Task: estimate the GGA-PBE result for La5Ru2Pb (I4/mcm).
Answer: computed energy band gap 0.00 eV

Q: What does r²SCAN give for LiNiRh2 (Imm2)?
A: The magnetic moment is 0.00 μ_B/atom.

Q: What does r²SCAN+rVV10 with independent particles and HSE06's gap, at long wavelengths give for BaBiO2I (Cmcm) (gap: HSE06, wavelength: 589, thickness: 500)?
A: The static refractive index in the independent-particle approximation is 2.12 and the independent-particle birefringence Δn in the long-wavelength limit is 0.104.

Experimentally, P2 Sr3 (phase not stated) has a formation enthalpy of -152 kcal/mol, or -1.32 eV/atom (298 K).
Task: estimate the r²SCAN result for P2 Sr3 (Pnma, No. 62).
Answer: ΔH_f -1.25 eV per atom

Task: estimate the GGA-PBE result for LuTa3B5 (Cmcm).
Answer: ΔH_f -0.76 eV per atom

Q: What does r²SCAN give for B2 Eu1 F4 O2 (C2, No. 5)?
A: The volume per atom is 11.4 A^3/atom.

Task: estimate the r²SCAN result for Mn1 P1 Rh1 Ru1 (P4/nmm, No. 129).
Answer: largest local moment 3.74 Bohr magnetons, saturation magnetisation μ_0M_s 1.11 T, abs((N_↑ − N_↓)/(N_↑ + N_↓)) at E_F 85 % and energy by which FM order is favored over the best competing order 49.1 meV per magnetic atom

Q: What does r²SCAN+U give for Mn3 O6 V1 (Ia3̄, No. 206)?
A: The volume per atom is 10.6 A^3/atom.

In the lab, LaCd (Pm-3m) shows a volume of 29.66 Å³/atom (diffraction).
Q: What does r²SCAN give for CsCl-type LaCd (Pm3̄m, No. 221)?
A: The volume per atom is 30.4 A^3/atom.

Task: estimate the DD-r²SCANH with spin-orbit coupling result for Cs1 O4 P1 Zn1 (Pna2₁, No. 33).
Answer: DD-r²SCANH direct–fundamental gap difference E_g,dir − E_g 0.00 eV

Task: estimate the HSE result for Li4 O4 Si1 (P4₂/nmc, No. 137).
Answer: volume per atom 10.2 A^3/atom

Task: estimate the r²SCAN result for LuThPd2 (Pmma).
Answer: ΔH_f -0.87 eV per atom

Task: estimate the r²SCAN result for PdClF (Pmn21).
Answer: ΔH_f -0.97 eV per atom

Task: estimate the r²SCAN result for Ca2 Li1 O4 Tl1 (I4/mmm, No. 139).
Answer: magnetic moment 0.00 μ_B/atom

Task: estimate the r²SCAN result for Ga1 H6 N1 (Pmn2₁, No. 31).
Answer: ΔH_f -0.16 eV per atom

In experiments on SnP3 (R-3m), the density is 4.1 g/cm³ (273 K).
Q: What does r²SCAN+rVV10 give for SnP3 (R-3m)?
A: The mass per unit volume is 4.21 g/cm^3, the ΔE vs. competing phases is 5 meV per atom, the cohesive energy E_c is 3.57 eV per atom and the DOS at E_F is 0.22 per eV per atom.